1. KI in Fm3̄m: MACE-MPA-0 (machine-learned potential) formation energy -1.6 eV per atom [experiment: formation enthalpy -327.7 kJ/mol (298 K, thermochemical tables)]
2. TaWN2 in P3m1: DFT-PBE (remark: doubtful: it includes the strain energy of another functional's geometry) formation energy -0.5 eV per atom